Q: What does HSEsol give for rhombohedral ScInO3 (R3c)?
A: The computed direct band gap is 4.303 eV.

Task: estimate the vdW-DF2 result for an atomically thin sheet of monoclinic W2MoS3Se3 (Cm) (2 layers thick).
Answer: computed direct band gap 1.117 eV

Task: estimate the PBE+D3(BJ) result for an atomically thin sheet of α-zirconium nitride iodide (Pmmn) (1 monolayer).
Answer: computed direct band gap 1.357 eV

Experimentally, SiO2 (P42/mnm) has an optical gap of 8.75 eV (single crystal, 290 K, optical absorption threshold).
Q: What does WC give for quartz (silica) (P3221)?
A: The computed direct band gap is 6.050 eV.

Measurements on bulk Sb2Se3 (orthorhombic, Pnma) find a smallest direct gap of 1.17 eV (298 K).
Q: What does DFT-LDA give for a sheet of Sb2Se3 (Pnma) (2 layers)?
A: The computed direct band gap is 0.804 eV.

Task: estimate the PBEsol+D3(BJ) result for trigonal InGaSe2 (P3m1).
Answer: computed direct band gap 0.262 eV

Experimentally, GaSe (P63mc) has a band gap of 3.5 eV (film, 1 layer, 77 K, scanning tunnelling spectroscopy).
Task: estimate the PBE+D3(BJ) result for a sheet of δ-GaSe (P63mc) (3 layers).
Answer: computed direct band gap 1.283 eV

Task: estimate the DFT (PBE) result for monoclinic AuAlAsBr (Cc).
Answer: computed direct band gap 1.474 eV

In experiments on bulk GaN (zincblende, F-43m), the band gap is 3.28 eV (0 K).
Task: estimate the GLLB-SC result for a (110)-oriented β-gallium nitride surface (11.1 Å thick film).
Answer: computed direct band gap 3.188 eV

Task: estimate the revTPSS result for a (10-10)-oriented alpha-sodium disulfide surface (17.7 Å thick film).
Answer: computed direct band gap 1.401 eV

Task: estimate the HSE06 hybrid DFT result for tetragonal Cd2ZnTe3 (I-4m2).
Answer: computed direct band gap 1.743 eV

As measured, bulk BeO (wurtzite, P63mc) has a band gap of 10.6 eV.
Q: What does PBE0@PBE give for a (10-10)-oriented wurtzite beryllium oxide surface (P63mc) (7.0 Å thick film)?
A: The computed direct band gap is 7.986 eV.

Task: estimate the r²SCAN+D3(BJ) result for an atomically thin sheet of monoclinic SnPtS2Se2 (P2/m) (1 monolayer).
Answer: computed direct band gap 1.758 eV

Measurements on bulk SnS2 (CdI2 type, P-3m1) find a smallest direct gap of 2.88 eV (single crystal, forbidden direct transitions, optical absorption).
Q: What does r²SCAN+D3(BJ) give for an atomically thin sheet of 4H-tin disulfide (P63mc) (4 layers thick)?
A: The computed direct band gap is 1.971 eV.

Q: What does DFT (PBEsol) give for a (11-20)-oriented trigonal Al2PSb surface (P3m1) (8.2 Å thick film)?
A: The computed direct band gap is 1.211 eV.

Q: What does HSE06@PBE give for rhombohedral zinc chloride (R-3m)?
A: The computed direct band gap is 5.775 eV.